TaNbVN3 [P3m1], +1% biaxial strain in the (0001) plane | rev-vdW-DF2 | cell volume per atom: 10.3 Å^3/atom
Cs3H2F [Immm, #71] | r2SCAN+D3(BJ) | cell volume per atom: 29.6 Å^3/atom
MgIrF6 [R-3] | HSE06 | cell volume per atom: 13.3 Å^3/atom
CaZn2O3 [P3m1], at 3 GPa | LDA | cell volume per atom: 12.6 Å^3/atom
La3TaS7 [Cmcm, #63], ε_biax = +3% in the (001) plane | PBEsol | cell volume per atom: 23.8 Å^3/atom
MnTiF6 [Fm-3m, #225], ε_biax = -1% in the (111) plane | PBEsol | cell volume per atom: 15.3 Å^3/atom
Co5Al [P-62m, #189] | EAM (force field) | cell volume per atom: 10.8 Å^3/atom
Sc3FeGa3Ge2 [P-62m, #189], ε_biax = -1% in the (10-10) plane | PBEsol | cell volume per atom: 16.4 Å^3/atom
Mo8Cr [I4/mmm] | PET-OMAD-S (machine-learned potential) | cell volume per atom: 14.9 Å^3/atom
IrNi11 [P-62m, #189] | BEEF-vdW | cell volume per atom: 11.5 Å^3/atom
Rh2Co3 [I4/mmm, #139] | PET-OMat-S (machine-learned potential) | cell volume per atom: 12.3 Å^3/atom
Ni5Te8 [C2/m] | PET-OMat-S (machine-learned potential) | cell volume per atom: 21.5 Å^3/atom
Sc6RuSe2 [P-62m, #189], at p = 12 GPa | PET-OMat-S (machine-learned potential) | cell volume per atom: 17.9 Å^3/atom
Ba2CaB2O6 [R-3m, #166] | WC | cell volume per atom: 13.5 Å^3/atom; vs lab value: Ba2CaB2O6 (C2/m): volume 13.76 Å³/atom (diffraction)
MgSn3C4N8 [R-3m] | PBEsol | cell volume per atom: 14.5 Å^3/atom
UFe2P2 [P4/nmm, #129], ε_biax = +1% in the (001) plane | PBEsol | cell volume per atom: 13.3 Å^3/atom
CuIn4MnSe8 [R3m] | HSE06 | cell volume per atom: 24.8 Å^3/atom
NbNO2F6 [C2/m, #12], at p = 1 GPa | r2SCAN+D3(BJ) | cell volume per atom: 12.6 Å^3/atom
Mg4Sc2N [I4/mmm, #139] | PBEsol | cell volume per atom: 20.6 Å^3/atom
HfPdSi [Pnma, #62] | PET-MAD-S 1.6 (machine-learned potential) | cell volume per atom: 16.0 Å^3/atom; vs lab value: volume 16.05 Å³/atom (diffraction)
C18H12N4 [P-1, #2], at p = 0.5 GPa | rVV10 | cell volume per atom: 10.1 Å^3/atom; vs lab value: C18H12N4 (P-1) at ambient pressure: volume 11.19 Å³/atom (295 K, diffraction)
L12 Ni3Ge [Pm-3m, #221] | r2SCAN | cell volume per atom: 11.0 Å^3/atom
Ti2WAl2 [C2/m, #12], ε_biax = -1.2% in the (001) plane | EAM (force field) (remark: doubtful: it relaxed to a cell whose proportions differ from the given one's by over 8%) | cell volume per atom: 17.4 Å^3/atom
ScAg2O4 [I41/a, #88] | r2SCAN | cell volume per atom: 11.6 Å^3/atom
Zr2InN [P63/mmc, #194], ε_biax = -0.8% in the (0001) plane | HSE06 | cell volume per atom: 17.1 Å^3/atom
Mn4Fe2PbSn [P-4m2, #115] | PBEsol (remark: not the ground state; doubtful: the cells may be in different spin or electronic states, so their differences needn't come from the stated change) | cell volume per atom: 13.8 Å^3/atom
Co4Cu3Ni [Immm, #71] | EAM (force field) | cell volume per atom: 11.3 Å^3/atom
SnGe4Se2Te3 [R3m] | PBEsol | cell volume per atom: 25.2 Å^3/atom
TiNi2Zn [P4/mmm] | PBEsol | cell volume per atom: 12.3 Å^3/atom
Pb2HgS3 [I4/mmm] | PBEsol | cell volume per atom: 24.2 Å^3/atom
Ca2GeP2 [Cmc21, #36] | HSE06 | cell volume per atom: 22.5 Å^3/atom
InMnGe [P4/nmm] | PBEsol | cell volume per atom: 16.8 Å^3/atom